Simulation summary

Compound & Symmetry & System & expt. & Functional & Remark & Result \\
\hline
rhombohedral BiAlO$_3$ & R3c & - & a = 5.375, c = 13.391 Å (powder), density = 8.201 g/cm³ (perovskite, from unit-cell volume) & HSE06 hybrid DFT & - & lattice parameter a 5.365 Å; lattice parameter c 13.36 Å; calculated density 8.495 g/cm3; average nearest-neighbour interatomic distance 1.947 Å; minimum first-shell coordination distance d$_{min}$ of Bi 2.265 Å; longest Bi–neighbour distance in the first coordination sphere 2.550 Å \\
monoclinic Au6 In5 & C2/m & -4.5% uniaxial strain along [100] & - & r2SCAN meta-GGA & - & lattice parameter a 27.50 Å; lattice parameter b 4.580 Å; lattice parameter c 3.693 Å; calculated density 12.56 g/cm3; average nearest-neighbour interatomic distance 2.729 Å; minimum first-shell coordination distance d$_{min}$ of Au 2.715 Å \\
Ti2MnIr2PdAl2 & P-4m2 & +2.4% biaxial strain in the (001) plane & - & r2SCAN meta-GGA & - & lattice parameter a 4.350 Å; lattice parameter c 6.001 Å; calculated density 10.17 g/cm3; average nearest-neighbour interatomic distance 2.621 Å; minimum first-shell coordination distance d$_{min}$ of Al 2.627 Å; longest Al–neighbour distance in the first coordination sphere 3.103 Å \\
trigonal Ni1 Ti1 & P31m & +1% uniaxial strain along [0001] & unstrained Ni1 Ti1 (high-temperature phase, Pm-3m): density = 6.45 g/cm³ (Nitinol, near-equiatomic) & DFT (PBEsol) & - & lattice parameter a 7.135 Å; lattice parameter c 5.338 Å; calculated density 6.767 g/cm3; average nearest-neighbour interatomic distance 2.454 Å; minimum first-shell coordination distance d$_{min}$ of Ni 2.404 Å; longest Ni–neighbour distance in the first coordination sphere 2.934 Å \\
BiSb3Te6 & C2/m & C2/m order with 37% unlike pairs & - & DFT (PBEsol) & doubtful: the k-mesh, or the interpolation on it, may be too coarse & lattice parameter a 7.334 Å; lattice parameter b 23.01 Å; lattice parameter c 7.895 Å; lattice parameter β (conventional cell) 111.3 deg \\
monoclinic C$_8$H$_8$Br$_4$ & P2$_1$/c & - & a = 6.603 Å (173 K, X-ray diffraction, on the paper's own axes) & HSE06+D3 & - & lattice parameter a 6.658 Å; lattice parameter b 12.64 Å; lattice parameter c 8.476 Å; calculated density 2.539 g/cm3; average nearest-neighbour interatomic distance 1.298 Å; lattice parameter β (conventional cell) 129.0 deg \\
orthorhombic Ba3 O4 Pb1 & Amm2 & - & - & HSE06 hybrid DFT & - & lattice parameter a 5.362 Å; lattice parameter b 7.885 Å; lattice parameter c 7.767 Å; calculated density 6.910 g/cm3; average nearest-neighbour interatomic distance 2.505 Å \\
orthorhombic Ag2 Rb2 Se4 Zr1 & C222 & at 1 GPa & - & HSE06 hybrid DFT & - & lattice parameter a 6.228 Å; lattice parameter b 13.84 Å; lattice parameter c 6.208 Å; calculated density 4.926 g/cm3; average nearest-neighbour interatomic distance 2.800 Å; minimum first-shell coordination distance d$_{min}$ of Se 2.537 Å \\
trigonal Al6 Cu3 Ru1 & P3m1 & - & - & r2SCAN meta-GGA & - & lattice parameter a 4.124 Å; lattice parameter c 10.08 Å; calculated density 5.075 g/cm3; average nearest-neighbour interatomic distance 2.475 Å; minimum first-shell coordination distance d$_{min}$ of Ru 2.429 Å; longest Ru–neighbour distance in the first coordination sphere 2.835 Å \\
trigonal Al2 Pd1 Pt3 Y2 & P3m1 & -1.5% uniaxial strain along [0001] & - & r2SCAN meta-GGA & - & lattice parameter a 4.335 Å; lattice parameter c 9.115 Å; calculated density 10.34 g/cm3; average nearest-neighbour interatomic distance 2.686 Å; minimum first-shell coordination distance d$_{min}$ of Pd 2.632 Å; longest Pd–neighbour distance in the first coordination sphere 3.047 Å \\
rhombohedral aluminum carbide & - & - & a = 3.325, c = 24.94 Å (rhombohedral), density = 2.99 g/cm³ (hexagonal) & HSE06 hybrid DFT & - & lattice parameter a 3.331 Å; lattice parameter c 24.94 Å; calculated density 2.993 g/cm3; average nearest-neighbour interatomic distance 1.960 Å; minimum first-shell coordination distance d$_{min}$ of C 1.913 Å; longest C–neighbour distance in the first coordination sphere 2.165 Å \\
B2 lead telluride & - & at 3 GPa & PbTe (altaite, Fm-3m) at ambient pressure: density = 8.16 g/cm³ (293 K) & r2SCAN meta-GGA & - & lattice parameter a 3.906 Å; calculated density 9.331 g/cm3; average nearest-neighbour interatomic distance 3.382 Å; minimum first-shell coordination distance d$_{min}$ of Te 3.382 Å; longest Te–neighbour distance in the first coordination sphere 3.382 Å; relative volume variation -6.044 % \\
orthorhombic Pb2 Se1 Sn2 Te3 & Cmmm & at 2 GPa & - & r2SCAN meta-GGA & - & lattice parameter a 8.894 Å; lattice parameter b 12.55 Å; lattice parameter c 4.452 Å; calculated density 7.444 g/cm3; average nearest-neighbour interatomic distance 3.101 Å; minimum first-shell coordination distance d$_{min}$ of Sn 3.084 Å \\
tetragonal Co4 Fe5 Pt1 & P4/mmm & +3.6% uniaxial strain along [001] & - & DFT (PBEsol) & - & lattice parameter a 2.712 Å; lattice parameter c 15.65 Å; calculated density 10.24 g/cm3; average nearest-neighbour interatomic distance 2.447 Å; minimum first-shell coordination distance d$_{min}$ of Pt 2.673 Å; longest Pt–neighbour distance in the first coordination sphere 2.712 Å \\
Au5Al3 & P4/mmm & - & - & r2SCAN meta-GGA & - & lattice parameter a 3.400 Å; lattice parameter c 11.36 Å; calculated density 13.47 g/cm3; average nearest-neighbour interatomic distance 2.719 Å \\
trigonal Cr1 Cs1 H6 Mg1 Rb1 & P3m1 & spins alternating (0001) planes & - & r2SCAN meta-GGA & - & lattice parameter a 6.227 Å; lattice parameter c 5.017 Å; calculated density 2.964 g/cm3; average nearest-neighbour interatomic distance 2.059 Å \\
tetragonal Pt5 W1 & P4/mmm & at 10 GPa & - & r2SCAN meta-GGA & - & lattice parameter a 2.732 Å; lattice parameter c 11.95 Å; calculated density 21.58 g/cm3; average nearest-neighbour interatomic distance 2.726 Å; minimum first-shell coordination distance d$_{min}$ of W 2.721 Å; longest W–neighbour distance in the first coordination sphere 2.732 Å \\
inverse perovskite Sr$_3$SnO & - & - & a = 5.138 Å (cubic antiperovskite, X-ray diffraction), density = 4.78 g/cm³ (perovskite type) & r2SCAN meta-GGA & - & lattice parameter a 5.147 Å; calculated density 4.842 g/cm3; average nearest-neighbour interatomic distance 2.787 Å \\
tetragonal C1 Fe2 Sn1 W1 & P4/mmm & +1% biaxial strain in the (001) plane & - & DFT (PBEsol) & - & lattice parameter a 3.967 Å; lattice parameter c 4.087 Å; calculated density 11.00 g/cm3; average nearest-neighbour interatomic distance 2.160 Å; minimum first-shell coordination distance d$_{min}$ of C 1.984 Å; longest C–neighbour distance in the first coordination sphere 2.043 Å \\
rhombohedral Bi4 Te3 & R$\bar{3}$m & - & Bi4 Te3 (pilsenite, R-3m): density = 8.45 g/cm³ & r²SCAN+D3(BJ) & - & lattice parameter a 4.442 Å; lattice parameter c 86.03 Å; calculated density 8.258 g/cm3; average nearest-neighbour interatomic distance 3.089 Å \\
monoclinic germanium tetrafluoride (GeF$_4$) & C2/c & +2% biaxial strain in the (010) plane & unstrained GeF4 (phase not stated): density = 3.148 g/cm³ (78 K) & HSE06+D3 & - & lattice parameter a 9.377 Å; lattice parameter b 4.424 Å; lattice parameter c 8.715 Å; calculated density 3.064 g/cm3; average nearest-neighbour interatomic distance 1.690 Å; minimum first-shell coordination distance d$_{min}$ of F 1.690 Å \\
ZrGe & Pnma & at 8 GPa & - & r2SCAN meta-GGA & - & lattice parameter a 6.967 Å; lattice parameter b 3.840 Å; lattice parameter c 5.324 Å; calculated density 7.641 g/cm3; average nearest-neighbour interatomic distance 2.644 Å; minimum first-shell coordination distance d$_{min}$ of Ge 2.586 Å \\
orthorhombic B3 In3 N4 P2 & Amm2 & at 5 GPa & - & r²SCAN+D3(BJ) & - & lattice parameter a 5.079 Å; lattice parameter b 2.830 Å; lattice parameter c 23.02 Å; calculated density 4.967 g/cm3; average nearest-neighbour interatomic distance 1.714 Å; minimum first-shell coordination distance d$_{min}$ of N 1.372 Å \\
chromium gallium carbide MAX phase & P6$_3$/mmc & - & a = 2.884, c = 12.605 Å (powder XRD), density = 6.81 g/cm³ (theoretical density from lattice parameters) & r2SCAN meta-GGA & - & lattice parameter a 2.846 Å; lattice parameter c 12.41 Å; calculated density 7.084 g/cm3; average nearest-neighbour interatomic distance 2.121 Å \\
Sn6Ge7Pb3 & Pm & - & - & r2SCAN meta-GGA & - & lattice parameter a 7.647 Å; lattice parameter b 4.398 Å; lattice parameter c 14.63 Å; calculated density 6.218 g/cm3; average nearest-neighbour interatomic distance 2.644 Å; lattice parameter β (conventional cell) 90.25 deg \\
trigonal Al4 Ga4 Se7 Te1 & P3m1 & +1.5% biaxial strain in the (0001) plane & - & r²SCAN+D3(BJ) & - & lattice parameter a 3.845 Å; lattice parameter c 32.37 Å; calculated density 4.276 g/cm3; average nearest-neighbour interatomic distance 2.477 Å; minimum first-shell coordination distance d$_{min}$ of Ga 2.423 Å; longest Ga–neighbour distance in the first coordination sphere 2.601 Å \\
C10H10Cl2HgN6O2 & P-1 & - & a = 3.845, b = 6.417, c = 14.854 Å (single crystal, 298 K, single-crystal X-ray diffraction, on the paper's own axes) & r²SCAN+D3(BJ) & - & lattice parameter a 3.765 Å; lattice parameter b 6.337 Å; lattice parameter c 14.58 Å; calculated density 2.546 g/cm3; average nearest-neighbour interatomic distance 1.272 Å; minimum first-shell coordination distance d$_{min}$ of H 1.010 Å \\
orthorhombic Fe2 Mn3 Ni2 & Imm2 & at 5 GPa & - & DFT (PBEsol) & doubtful & lattice parameter a 2.429 Å; lattice parameter b 3.464 Å; lattice parameter c 17.12 Å; calculated density 9.080 g/cm3; average nearest-neighbour interatomic distance 2.408 Å; minimum first-shell coordination distance d$_{min}$ of Ni 2.398 Å \\
rhombohedral Ge2 H2 S3 & R$\bar{3}$ & - & - & HSE06+D3 & - & lattice parameter a 9.840 Å; lattice parameter c 21.80 Å; calculated density 2.654 g/cm3; average nearest-neighbour interatomic distance 1.819 Å; minimum first-shell coordination distance d$_{min}$ of H 1.519 Å; longest H–neighbour distance in the first coordination sphere 1.526 Å \\
monoclinic C$_8$H$_8$BrNO$_2$ & P2$_1$ & at 2 GPa & C8H8BrNO2 (P21): a = 3.985, b = 9.108, c = 12.141 Å (single crystal, 296 K, single-crystal X-ray diffraction, on the paper's own axes) & r²SCAN+D3(BJ) & - & lattice parameter a 3.621 Å; lattice parameter b 8.966 Å; lattice parameter c 11.44 Å; calculated density 2.087 g/cm3; average nearest-neighbour interatomic distance 1.183 Å; minimum first-shell coordination distance d$_{min}$ of N 1.007 Å \\
orthorhombic magnesium silicon nitride & Pna2$_1$ & - & a = 5.282, b = 6.459, c = 4.986 Å (293 K, powder XRD, on the paper's own axes), density = 3.12 g/cm³ (X-ray density, X-ray powder diffraction) & HSE06 hybrid DFT & - & lattice parameter a 5.263 Å; lattice parameter b 6.443 Å; lattice parameter c 4.978 Å; calculated density 3.163 g/cm3; average nearest-neighbour interatomic distance 1.819 Å; minimum first-shell coordination distance d$_{min}$ of N 1.729 Å \\
orthorhombic Au1 Mg4 Rh1 & Cmmm & - & - & r2SCAN meta-GGA & - & lattice parameter a 4.602 Å; lattice parameter b 10.04 Å; lattice parameter c 4.591 Å; calculated density 6.213 g/cm3; average nearest-neighbour interatomic distance 2.729 Å \\